Relaxed structures from a DFT study of Sb on Zn's site in ZnInGaO4 (R3m); ordered model

They can include metastable forms, forms that only their symmetry keeps from distorting, and reference structures, such as a clean host or a free molecule. Many lattices were held, and may come from another functional.

A supercell with the defect (9 Ga, 9 In, 36 O, 1 Sb and 8 Zn atoms, charge +2, net moment 1 μB), relaxed in r2SCAN:
63
Lattice="-4.9757 -8.6182 0 -9.9514 0 0 3.3171 -3.8303 -8.603" pbc="T T T"
Sb -6.658 -3.846 -8.562
O -8.29 -10.529 -8.059
O -1.648 -10.52 -8.088
O -4.954 -4.784 -8.086
O 1.604 -4.815 -8.061
O -4.982 -10.535 -8.044
O -6.64 -7.66 -8.044
O -3.309 -7.655 -8.048
O -0.004 -7.658 -8.041
O -1.659 -4.79 -8.04
O -6.645 -3.838 -6.284
Ga -8.3 -10.537 -6.09
Ga -4.978 -10.536 -6.076
O -9.969 -9.582 -6.134
O -6.639 -9.578 -6.075
O -3.298 -9.585 -6.121
Ga -9.957 -7.661 -6.066
Ga -6.638 -7.661 -6.076
Ga -3.31 -7.657 -6.077
O -8.297 -6.692 -6.1
O -4.973 -6.683 -6.12
O -1.66 -6.704 -6.087
Ga -1.661 -4.792 -6.066
O -3.33 -3.842 -6.132
O 0.008 -3.838 -6.099
Ga -11.603 -10.499 -5.996
Ga -8.339 -4.814 -5.964
Ga -4.94 -4.8 -5.996
O -9.943 -7.672 -4.124
O -3.337 -7.672 -4.129
O -6.62 -7.65 -4.126
O -8.253 -4.764 -4.081
O -1.664 -4.774 -4.123
O -5.017 -4.743 -4.111
O -6.617 -1.973 -4.11
O -3.351 -1.933 -4.147
O 0.016 -1.906 -4.125
In -13.237 -9.592 -3.103
In -6.666 -9.593 -3.148
In -11.604 -6.699 -3.072
In -4.975 -6.666 -3.103
In -9.942 -9.576 -3.037
In -8.292 -6.708 -3.036
In -9.956 -3.825 -3.035
In -3.313 -3.82 -3.036
In -6.631 -3.828 -2.934
O -11.619 -8.621 -2.007
O -8.263 -8.627 -1.998
O -4.971 -8.613 -1.984
O -6.617 -5.771 -1.969
O -3.325 -5.751 -2.007
O -9.948 -5.742 -1.992
O -4.957 -2.861 -1.964
O -8.307 -2.844 -1.969
O -1.652 -2.84 -1.998
Zn -11.523 -8.578 -0.053
Zn -13.195 -5.688 -0.053
Zn -8.378 -8.585 -0.048
Zn -9.95 -5.741 -0.024
Zn -6.701 -5.7 -0.018
Zn -11.627 -2.957 -0.047
Zn -8.286 -2.95 -0.017
Zn -4.964 -2.863 -0.001

A supercell with the defect (25 Ga, 25 In, 100 O, 1 Sb and 24 Zn atoms, charge +2, net moment 1 μB), relaxed in r2SCAN:
175
Lattice="-8.2929 -4.7879 8.603 0 9.5758 8.603 -8.2929 4.7879 -8.603" pbc="T T T"
Sb -8.295 4.784 -8.564
O -8.294 4.786 -6.272
Ga -9.994 3.806 -5.971
Ga -6.593 3.806 -5.971
Ga -8.293 6.749 -5.972
O -9.913 3.853 -4.085
O -6.674 3.853 -4.085
O -8.293 6.657 -4.085
In -13.263 1.919 -3.065
In -3.324 1.919 -3.064
In -8.293 10.526 -3.064
In -9.948 1.907 -3.013
In -6.638 1.907 -3.013
In -11.616 4.795 -3.013
In -4.971 4.795 -3.014
In -9.96 7.661 -3.013
In -6.626 7.661 -3.013
In -8.293 4.788 -2.915
O -11.612 2.872 -1.98
O -4.974 2.872 -1.98
O -8.293 8.62 -1.98
O -8.293 2.855 -1.949
O -9.967 5.754 -1.949
O -6.619 5.754 -1.949
Zn -13.16 0.032 -0.051
Zn -3.427 0.031 -0.05
Zn -14.845 2.949 -0.051
Zn -1.74 2.949 -0.05
Zn -11.595 2.881 -0.003
Zn -8.293 2.864 0.03
Zn -4.99 2.881 -0.003
Zn -9.959 5.75 0.03
Zn -6.626 5.75 0.03
Zn -8.293 8.602 -0.003
Zn -9.979 11.381 -0.05
Zn -6.608 11.382 -0.05
O -13.276 1.911 0.552
O -9.96 1.904 0.556
O -6.626 1.904 0.556
O -3.31 1.91 0.552
O -11.624 4.786 0.556
O -8.293 4.788 0.552
O -4.962 4.786 0.556
O -9.957 7.673 0.556
O -6.629 7.673 0.556
O -8.293 10.542 0.552
Ga -11.6 -0.966 2.531
Ga -8.293 -0.953 2.512
Ga -4.987 -0.966 2.531
O -13.281 -0.014 2.481
O -9.955 -0.003 2.508
O -6.632 -0.003 2.508
O -3.306 -0.014 2.482
Ga -13.272 1.913 2.535
Ga -9.955 1.913 2.527
Ga -6.631 1.913 2.527
Ga -3.314 1.913 2.535
O -14.946 2.868 2.48
O -11.621 2.866 2.504
O -8.293 2.869 2.496
O -4.964 2.866 2.504
O -1.64 2.868 2.479
Ga -14.93 4.8 2.53
Ga -11.614 4.786 2.527
Ga -8.293 4.788 2.526
Ga -4.972 4.786 2.527
Ga -1.656 4.8 2.53
O -13.273 5.744 2.508
O -9.955 5.748 2.496
O -6.631 5.748 2.496
O -3.313 5.744 2.508
Ga -13.265 7.658 2.512
Ga -9.952 7.665 2.527
Ga -6.634 7.665 2.527
Ga -3.321 7.658 2.512
O -11.611 8.622 2.508
O -8.293 8.631 2.504
O -4.975 8.622 2.508
Ga -11.623 10.528 2.531
Ga -8.293 10.537 2.535
Ga -4.963 10.529 2.53
O -9.958 11.507 2.481
O -6.629 11.508 2.48
O -11.626 -0.948 4.481
O -8.293 -0.922 4.466
O -4.961 -0.948 4.481
O -13.287 1.905 4.48
O -9.955 1.92 4.474
O -6.631 1.92 4.474
O -3.299 1.905 4.48
O -14.927 4.769 4.481
O -11.608 4.782 4.474
O -8.293 4.788 4.47
O -4.978 4.782 4.474
O -1.659 4.769 4.481
O -13.238 7.643 4.466
O -3.348 7.643 4.466
O -9.945 7.661 4.474
O -6.641 7.661 4.474
O -11.594 10.542 4.481
O -4.992 10.542 4.481
O -8.293 10.554 4.48
In -8.293 -2.826 5.469
In -9.955 0.016 5.546
In -6.631 0.016 5.546
In -11.607 2.874 5.548
In -8.293 2.877 5.546
In -4.979 2.874 5.548
In -13.257 5.735 5.546
In -9.948 5.743 5.546
In -6.638 5.743 5.546
In -3.329 5.735 5.545
In -14.887 8.595 5.469
In -11.595 8.613 5.545
In -8.293 8.615 5.548
In -4.991 8.613 5.545
In -1.699 8.595 5.469
O -9.942 -1.921 6.6
O -6.644 -1.921 6.6
O -11.604 0.964 6.622
O -8.293 0.96 6.61
O -4.982 0.964 6.622
O -13.261 3.832 6.622
O -9.95 3.831 6.608
O -6.636 3.831 6.608
O -3.326 3.833 6.622
O -14.928 6.714 6.6
O -11.608 6.702 6.61
O -8.293 6.701 6.608
O -4.978 6.702 6.61
O -1.658 6.714 6.6
O -13.279 9.57 6.599
O -9.95 9.567 6.622
O -6.637 9.567 6.622
O -3.307 9.57 6.6
Zn -11.612 0.974 8.593
Zn -8.293 0.98 8.575
Zn -4.974 0.974 8.593
Zn -13.255 3.82 8.593
Zn -9.946 3.834 8.572
Zn -6.641 3.834 8.572
Zn -3.331 3.819 8.593
Zn -11.591 6.692 8.575
Zn -8.293 6.696 8.572
Zn -4.996 6.692 8.575
Zn -9.936 9.57 8.593
Zn -6.651 9.57 8.593
O -8.292 -2.844 9.121
O -14.897 8.603 9.123
O -1.692 8.6 9.124
O -9.944 0.018 9.16
O -6.642 0.018 9.16
O -11.597 2.88 9.156
O -8.293 2.883 9.16
O -4.989 2.88 9.156
O -13.248 5.742 9.16
O -9.943 5.74 9.16
O -6.644 5.74 9.16
O -3.339 5.742 9.16
O -11.597 8.602 9.16
O -8.293 8.603 9.156
O -4.99 8.601 9.161
O -8.293 0.967 11.13
Ga -8.293 2.879 11.118
O -9.954 3.829 11.146
O -6.632 3.829 11.145
Ga -9.946 5.742 11.118
Ga -6.64 5.742 11.118
O -11.602 6.698 11.13
O -8.293 6.706 11.145
O -4.984 6.698 11.131
O -8.293 2.882 13.09
O -9.944 5.741 13.089
O -6.643 5.741 13.089
O -8.293 4.789 15.222

A supercell with the defect (9 Ga, 9 In, 36 O, 1 Sb and 8 Zn atoms, charge +2, net moment 1 μB), relaxed in HSE06:
63
Lattice="-4.9688 -8.6062 0 -9.9376 0 0 3.3125 -3.825 -8.6122" pbc="T T T"
Sb -6.648 -3.84 -8.574
O -8.278 -10.516 -8.061
O -1.645 -10.519 -8.1
O -3.307 -7.647 -8.051
O -4.959 -4.771 -8.098
O 1.615 -4.803 -8.071
O -4.974 -10.522 -8.047
O -6.632 -7.65 -8.047
O -0.003 -7.65 -8.046
O -1.657 -4.783 -8.045
O -6.635 -3.832 -6.287
Ga -8.29 -10.524 -6.095
Ga -4.971 -10.523 -6.081
O -9.959 -9.572 -6.134
O -6.63 -9.566 -6.079
O -3.291 -9.575 -6.123
Ga -9.944 -7.652 -6.074
Ga -6.629 -7.651 -6.081
Ga -3.306 -7.648 -6.082
O -8.286 -6.682 -6.102
O -4.967 -6.671 -6.122
O -1.659 -6.696 -6.09
Ga -1.66 -4.787 -6.073
O -3.33 -3.84 -6.132
O 0.009 -3.836 -6.101
Ga -11.588 -10.486 -5.993
Ga -8.327 -4.808 -5.969
Ga -4.936 -4.794 -5.993
O -3.344 -1.931 -4.152
O -9.93 -7.662 -4.13
O -3.335 -7.664 -4.132
O -6.609 -7.642 -4.129
O -8.243 -4.759 -4.089
O -1.662 -4.769 -4.13
O -5.009 -4.741 -4.113
O -6.611 -1.968 -4.113
O 0.015 -1.902 -4.128
In -6.657 -9.58 -3.154
In -13.221 -9.579 -3.106
In -11.589 -6.691 -3.085
In -4.968 -6.66 -3.107
In -9.928 -9.564 -3.048
In -8.281 -6.701 -3.048
In -9.943 -3.821 -3.048
In -3.309 -3.816 -3.048
In -6.622 -3.824 -2.948
O -11.601 -8.609 -2.024
O -8.255 -8.615 -2.015
O -4.964 -8.602 -1.982
O -6.611 -5.761 -1.986
O -9.934 -5.735 -2.009
O -3.318 -5.742 -2.024
O -4.952 -2.859 -1.982
O -8.295 -2.845 -1.986
O -1.65 -2.841 -2.015
Zn -11.511 -8.568 -0.062
Zn -8.362 -8.576 -0.055
Zn -13.178 -5.684 -0.062
Zn -1.672 -2.951 -0.055
Zn -9.936 -5.735 -0.031
Zn -6.69 -5.696 -0.027
Zn -8.277 -2.944 -0.027
Zn -4.959 -2.862 -0.01

A supercell with the defect (9 Ga, 9 In, 36 O, 1 Sb and 8 Zn atoms, charge +2, net moment 1 μB), relaxed in PBEsol:
63
Lattice="-4.9748 -8.6167 0 -9.9497 0 0 3.3166 -3.8296 -8.5971" pbc="T T T"
Sb -6.648 -3.838 -8.552
O -8.288 -10.528 -8.057
O -1.651 -10.505 -8.089
O -4.948 -4.793 -8.089
O 1.613 -4.811 -8.073
O -4.984 -10.533 -8.042
O -6.64 -7.664 -8.042
O -3.309 -7.654 -8.046
O -0.004 -7.654 -8.041
O -1.657 -4.791 -8.041
O -6.641 -3.836 -6.289
Ga -8.3 -10.538 -6.087
Ga -4.978 -10.536 -6.073
O -9.969 -9.581 -6.138
O -6.64 -9.579 -6.069
O -3.299 -9.585 -6.12
Ga -9.956 -7.659 -6.065
Ga -6.638 -7.662 -6.073
Ga -3.31 -7.657 -6.074
O -8.295 -6.69 -6.107
O -4.974 -6.684 -6.12
O -1.661 -6.705 -6.085
Ga -1.66 -4.794 -6.065
O -3.331 -3.845 -6.138
O 0.01 -3.841 -6.106
Ga -11.602 -10.492 -5.988
Ga -8.337 -4.814 -5.963
Ga -4.936 -4.804 -5.988
O -9.941 -7.672 -4.123
O -6.619 -7.65 -4.122
O -3.34 -7.674 -4.124
O -8.251 -4.764 -4.08
O -1.665 -4.773 -4.123
O -5.017 -4.743 -4.105
O -6.616 -1.974 -4.105
O -3.355 -1.937 -4.145
O 0.015 -1.908 -4.121
In -13.236 -9.593 -3.098
In -6.669 -9.595 -3.149
In -11.603 -6.699 -3.073
In -4.976 -6.666 -3.099
In -9.941 -9.576 -3.033
In -8.292 -6.709 -3.035
In -9.956 -3.827 -3.035
In -3.313 -3.822 -3.033
In -6.631 -3.829 -2.931
O -11.618 -8.619 -2.008
O -8.263 -8.627 -1.999
O -4.976 -8.617 -1.975
O -6.619 -5.772 -1.97
O -3.324 -5.752 -2.008
O -9.947 -5.743 -1.994
O -4.958 -2.863 -1.965
O -8.308 -2.846 -1.97
O -1.653 -2.843 -1.999
Zn -11.519 -8.577 -0.055
Zn -8.374 -8.583 -0.05
Zn -13.189 -5.686 -0.056
Zn -9.95 -5.743 -0.029
Zn -6.705 -5.698 -0.021
Zn -11.622 -2.958 -0.05
Zn -8.288 -2.956 -0.021
Zn -4.965 -2.865 -0.004
